Simulation summary

In experiments on TiO2 (Pbcn), the band gap is 3.18 eV (powder, nanostructure, valence-loss EELS and UV-VIS diffuse reflectance).
Q: What does DFT (PBEsol) give for TiO2 (Pbcn) (on the lattice of SnO2)?
A: The calculated band-gap energy is 2.12 eV.

Task: estimate the DFT (LDA) result for Al₃O₆Sc (No. 146).
Answer: calculated band-gap energy 5.09 eV

Q: What does hybrid DFT (HSE06) give for a sheet of MoS2 (+1.6% uniaxial strain in its plane, at right angles to a shortest lattice vector)?
A: The calculated band-gap energy is 2.06 eV.

Q: What does hybrid DFT (HSE06) give for TaIrTe4 (Pmn21) (+1% biaxial strain in the (001) plane) (remark: doubtful: the step to a band edge, which was taken from another method's bands, may not hold here)?
A: The calculated band-gap energy is 0.00 eV.

Experiment gives PbF2 (phase not stated) a band gap of 5.8 eV (300 K).
Q: What does hybrid DFT (HSE06) give for α-PbF2 (Pnma)?
A: The calculated band-gap energy is 5.65 eV.

Q: What does revPBE give for HfO₆RuSn₂ (No. 123) (at 8 GPa)?
A: The calculated band-gap energy is 0.00 eV.

In the lab, Mg0.5Zn0.5O (alloy) shows a band gap of 4.5 eV (film).
Q: What does DFT (LDA) give for MgO₂Zn (No. 12)?
A: The calculated band-gap energy is 2.18 eV.

Q: What does DFT (PBE) give for Hf₂N₃Ti (No. 139)?
A: The calculated band-gap energy is 0.00 eV.

Task: estimate the SCAN result for N₂Nb₃O₃ (No. 36).
Answer: calculated band-gap energy 0.00 eV

Q: What does DFT (PBEsol) give for Sr2TiNbO6 (P4/mmm) (+1.5% biaxial strain in the (001) plane, other dimensions held)?
A: The calculated band-gap energy is 0.00 eV.

Task: estimate the GLLB-SC result for InRbTe₂ (No. 140).
Answer: calculated band-gap energy 2.00 eV

Q: What does PBE+SOC give for rock-salt CHf (+1% uniaxial strain along [001])?
A: The calculated band-gap energy is 0.00 eV.

Task: estimate the DFT (r2SCAN) result for Ga2AsBi (P-4m2) (at 1 GPa).
Answer: calculated band-gap energy 0.00 eV

Task: estimate the HSE06@PBE result for Sb2Se2Te (R3m) (+2% biaxial strain in the (0001) plane) (remark: doubtful: the gap is so narrow that the bands may be crossed or inverted).
Answer: calculated band-gap energy 0.10 eV

Q: What does DFT (LDA) give for nitratine (NNaO₃) (+1.5% biaxial strain in the (11-20) plane)?
A: The calculated band-gap energy is 2.84 eV.

Experimentally, Ag2KPS4 (I-42m) has a band gap of 2.92 eV (powder, optical absorption edge).
Task: estimate the SCAN result for Ag₂KPS₄ (No. 121).
Answer: calculated band-gap energy 1.61 eV

Q: What does HSE06@PBE give for AlB₂GaN₄ (No. 8) (+2.4% biaxial strain in the (001) plane)?
A: The calculated band-gap energy is 5.32 eV.

Q: What does HSEsol give for MnNa₅O₄ (No. 31) (spins ferromagnetic)?
A: The calculated band-gap energy is 2.77 eV.

Task: estimate the PBE+D3(BJ) result for Ga₂S₂Se (No. 164) (on the lattice of Al2S2Se).
Answer: calculated band-gap energy 0.00 eV

Q: What does revTPSS give for As₂GaIn₂Sb (No. 44)?
A: The calculated band-gap energy is 0.00 eV.

Task: estimate the DFT (PBE) result for MoW (No. 156).
Answer: calculated band-gap energy 0.00 eV

Q: What does TPSS give for Bi₂GeSe₂Te₂ (No. 166)?
A: The calculated band-gap energy is 0.00 eV.

Task: estimate the HSEsol result for a 2D form of MgO₂Sn (-3% uniaxial strain along a shortest lattice vector).
Answer: calculated band-gap energy 3.18 eV

In the lab, BiS2Tl (R-3m) shows a band gap of 0.4 eV.
Q: What does HSE06@PBE give for BiS₂Tl (No. 166)?
A: The calculated band-gap energy is 0.62 eV.